Computed values

| crystal | space group | functional | atomic volume [Å³ per atom] | experimental value |
|---|---|---|---|---|
| WO2 | P21/c | PET-OMAD-S (machine-learned potential) | 10 | volume = 11.09 Å³/atom (diffraction) |